First-principles data

When orthorhombic ordered Al0.25In0.75P0.25As0.75 (space group No. 38) is calculated with SevenNet-l3i5 (machine-learned potential), the formation energy is -0.30 eV/atom.
When hexagonal intermetallic TaNbCo3Ga (space group No. 187) is calculated with r2SCAN (remark: doubtful: it includes the strain energy of another functional's geometry), the formation energy is -0.17 eV/atom.
When monoclinic B3N2As (space group No. 12) is calculated with PBE, the formation energy is -0.42 eV/atom.
We ran WC on eitelite Na2MgC2O6 (remark: doubtful: it includes the strain energy of another functional's geometry) and found that its formation energy is -1.92 eV/atom.
We ran LDA on rhombohedral ordered In1.5Ga0.5Se3 (space group No. 146) and found that its formation energy is -0.46 eV/atom.
When hexagonal GeO2 (space group No. 182) is calculated with PBE, the formation energy is -1.55 eV/atom. Experiment gives GeO2 (phase not stated) a formation enthalpy of -535 kJ/mol.
When KAlF4 (space group I-4m2) is calculated with PBEsol, the formation energy is -3.25 eV/atom.
We ran PBEsol on K2PtCl6-type Rb2ZrCl6 and found that its formation energy is -2.04 eV/atom.
We ran PBE on Ti2SiGe (space group Cmmm) (remark: doubtful: it includes the strain energy of another functional's geometry) and found that its formation energy is -0.48 eV/atom.
When an isolated sheet of CdCl2-type CdBr2 (space group No. 166) (1-layer-thick film) is calculated with PBE+D3, the formation energy is -0.99 eV/atom.
We ran PBE on orthorhombic hafnium zirconium vanadium nitride (Hf2ZrVN4) (space group No. 65) (remark: doubtful: it includes the strain energy of another functional's geometry) and found that its formation energy is -1.54 eV/atom.
When Sc3AlInN5 (space group Imm2) is calculated with PET-OMat-S (machine-learned potential), the formation energy is -1.29 eV/atom.
When tetragonal lanthanum yttrium vanadium oxide (LaYV2O8) (space group No. 119) is calculated with PW91, the formation energy is -3.12 eV/atom.
We ran r2SCAN+D3(BJ)-ATM+SOC on an isolated sheet of monoclinic tungsten molybdenum sulfide (W2MoS6) (space group No. 8) (1-layer-thick film) (remark: doubtful: it includes the strain energy of another functional's geometry) and found that its formation energy is -0.94 eV/atom.
We ran PBEsol on orthorhombic manganese cobalt boride (MnCoB2) (space group No. 31) and found that its formation energy is -0.47 eV/atom.
We ran r2SCAN on an isolated sheet of monoclinic ordered MoS0.25Se0.25Te1.5 (space group No. 6) (1-layer-thick film) (remark: doubtful: it includes the strain energy of another functional's geometry) and found that its formation energy is -0.35 eV/atom.
When orthorhombic Ti2GeO6 (space group No. 21) is calculated with vdW-DF-cx, the formation energy is -2.68 eV/atom.
When monoclinic ordered Hf0.5Zr0.5Si (space group No. 11) is calculated with PW91 (remark: doubtful: it includes the strain energy of another functional's geometry), the formation energy is -0.87 eV/atom.
We ran LDA on monoclinic TiSnS2Se2 (space group No. 12) and found that its formation energy is -0.80 eV/atom.
When monoclinic ordered Sn0.75Ge0.25F2 (space group No. 5) is calculated with PBE, the formation energy is -2.22 eV/atom.
We ran PBE+D3 on CaBe2AsP (space group C2/m) and found that its formation energy is -0.70 eV/atom.
We ran SevenNet-l3i5 (machine-learned potential) on thortveitite-type In2Ge2O7 (space group C2/m) and found that its formation energy is -1.63 eV/atom.
When hawleyite (CdS) is calculated with SCAN (remark: doubtful: it includes the strain energy of another functional's geometry), the formation energy is -0.80 eV/atom. Experimentally, it has a formation enthalpy of -147.6 kJ/mol (powder, 298 K, oxide melt drop solution calorimetry).
We ran MACE-MPA-0 (machine-learned potential) on Mg6TeSeO12 (space group R-3) and found that its formation energy is -2.19 eV/atom.
We ran WC on tetragonal strontium titanium vanadium oxide (Sr2TiVO6) (space group No. 123) and found that its formation energy is -3.22 eV/atom.
We ran PET-OMAD-S (machine-learned potential) on orthorhombic molybdenum vanadium sulfide (Mo3VS8) (space group No. 25) (remark: doubtful: it includes the strain energy of another functional's geometry) and found that its formation energy is -0.98 eV/atom.
We ran PBEsol on MgCdCr4Se8 (space group F-43m) and found that its formation energy is -0.59 eV/atom.
When MgAlInTiN4 (space group P3m1) is calculated with PET-OMAD-S (machine-learned potential), the formation energy is -0.83 eV/atom.
When triclinic In2Ga4P3As3 (space group No. 1) is calculated with PBEsol, the formation energy is -0.29 eV/atom.
When orthorhombic magnesium hafnium oxide (MgHf2O5) (space group No. 63) is calculated with MACE-MPA-0 (machine-learned potential), the formation energy is -3.48 eV/atom.
When orthorhombic titanium niobium oxide (TiNbO4) (space group No. 65) is calculated with PBE (remark: doubtful: it includes the strain energy of another functional's geometry), the formation energy is -2.74 eV/atom.
When tetragonal copper cadmium titanium sulfide (Cu2CdTiS4) (space group No. 121) is calculated with PET-OMat-S (machine-learned potential), the formation energy is -0.71 eV/atom.